{"compound": "Mo₃Rh", "space_group": "Immm", "method": "DFT (PBEsol)", "Poisson's ratio (Hill)": 0.374, "isotropic aggregate V_P [km/s]": 5.894, "v_t (polycrystal) [km/s]": 2.645, "Debye temperature from elastic constants [K]": 360.5}
{"compound": "SnCd₂Te₃", "space_group": "Ama2", "method": "DFT (PBEsol)", "frequency of the lowest Γ-point optical mode (negative values denote imaginary frequencies) [cm^-1]": 24.88}
{"compound": "BN", "space_group": "P6₃/mmc", "system": "NiAs-type starting geometry", "method": "r2SCAN+rVV10", "density [g/cm³]": 3.837, "average nearest-neighbor distance ⟨d_NN⟩ [Å]": 1.751, "unit-cell edge length a [Å]": 2.490, "lattice parameter c [Å]": 4.000, "minimum B–neighbor distance d_min [Å]": 1.751, "experiment": "BN (zincblende, F-43m): density = 3.49 g/cm³ (ceramic, sintered compact)"}
{"compound": "AgFeI4", "space_group": "I-4", "method": "B1WC", "remark": "not the ground state", "largest atomic spin magnetic moment [μB]": 3.737}
{"compound": "Ba2LaTaO6", "space_group": "R-3", "method": "revTPSS", "calculated lowest direct bandgap [eV]": 3.829}
{"compound": "rutile-type ZrO2", "space_group": "P42/mnm", "method": "r2SCAN meta-GGA", "mean atomic volume [Å³/atom]": 12.9, "experiment": "ZrO2 (P21/c): volume = 11.74 Å³/atom (diffraction)"}
{"compound": "MgTi₅", "space_group": "P6̄m2", "method": "r2SCAN+SOC", "formation enthalpy [eV/atom]": 0.06}
{"compound": "YPt₂Ag", "space_group": "I4/mmm", "method": "DFT (PBEsol)", "mean atomic volume [Å³/atom]": 17.6}
{"compound": "YGe₂", "space_group": "P6/mmm", "system": "lattice fixed to that of YSi₂", "method": "DFT (PBEsol)", "calculated E_gap [eV]": 0.00, "experiment": "unstrained YGe2 (Cc (tetragonal), I41/amd): band gap = 0 eV (a metal, no gap)"}
{"compound": "CeFeGe₃", "space_group": "I4mm", "system": "at p = 7.5 GPa", "method": "SCAN+rVV10", "remark": "doubtful: the average over energy may be far from the value at the Fermi level itself, and can even change the other way", "density of electronic states g(E) within roughly 0.2 eV on either side of the Fermi level [states/eV per atom]": 0.659}
{"compound": "LiAgGa₂S₄", "space_group": "I4̄2m", "system": "-1.2% equibiaxial strain in (001)", "method": "DFT (PBEsol)", "remark": "without LO-TO splitting", "highest phonon wavenumber at q = 0 (without LO–TO splitting) [cm^-1]": 411}
{"compound": "MgYZn₂Ga", "space_group": "I4̄m2", "method": "MACE-MPA-0 (machine-learned potential)", "frequency of the lowest Γ-point optical mode (negative values denote imaginary frequencies) [cm^-1]": 88.13}
{"compound": "Sr₆GeO₈", "space_group": "Fm3̄m", "method": "HLE17", "hole effective mass (harmonic mean over directions) [m₀]": 1.524}
{"compound": "TaZrCN", "space_group": "P6₃mc", "method": "HSE06 hybrid DFT", "calculated E_gap [eV]": 0.00}
{"compound": "PbTe", "space_group": "P2₁/m", "system": "at p = 1.5 GPa", "method": "DFT (PBEsol)", "calculated lowest direct bandgap [eV]": 0.571, "experiment": "PbTe (rocksalt, Fm-3m) at ambient pressure: smallest direct gap = 0.32 eV (300 K)"}
{"compound": "NbWIr₂", "space_group": "Pmmm", "method": "PBEsol+DMFT", "maximum dynamically screened moment of a d shell in the paramagnetic state [μB]": 0.077, "max. instantaneous d moment [μB]": 1.701, "QP mass enhancement": 1.026}
{"compound": "Ta2NbRh9", "space_group": "P-3m1", "method": "BEEF-vdW", "density of electronic states g(E) within roughly 0.4 eV on either side of the Fermi level [states/eV per atom]": 0.663}
{"compound": "K₂SbBr₅", "space_group": "C2", "method": "rMS-RPBEl", "hole effective mass (harmonic mean over directions) [m₀]": 1.928}
{"compound": "Y2SiSe", "space_group": "R-3m", "method": "DFT (PBEsol)", "mean atomic volume [Å³/atom]": 23.7}
{"compound": "MgZn₃Se₄", "space_group": "P4̄3m", "system": "lattice fixed to that of MgZn₃S₄", "method": "r2SCAN+D4", "calculated E_gap [eV]": 2.83}
{"compound": "Ta3Ir", "space_group": "Pm-3n", "method": "HSE06 hybrid DFT", "density of electronic states g(E) within roughly 0.2 eV on either side of the Fermi level [states/eV per atom]": 0.210, "Hill-averaged shear modulus G_H [GPa]": 145.2, "Hill-averaged Young's modulus [GPa]": 368.4, "C11 [GPa]": 542.3, "C12 [GPa]": 126.4, "C44 [GPa]": 113.8}
{"compound": "Co2HfSi2", "space_group": "I4/mmm", "method": "MS2", "remark": "doubtful: it includes the strain energy of another functional's geometry", "formation enthalpy [eV/atom]": -0.67}
{"compound": "ZrIrPtAu", "space_group": "Pmmm", "method": "DFT (PBEsol)", "density of electronic states g(E) within roughly 0.2 eV on either side of the Fermi level [states/eV per atom]": 0.121, "Hill-averaged shear modulus G_H [GPa]": 110.3, "Hill-averaged Young's modulus [GPa]": 286.7, "Poisson's ratio (Hill)": 0.300, "isotropic aggregate V_P [km/s]": 4.720, "v_t (polycrystal) [km/s]": 2.522}
{"compound": "ZnCd₄Se₅", "space_group": "I4̄", "method": "HSEsol", "calculated lowest direct bandgap [eV]": 1.462}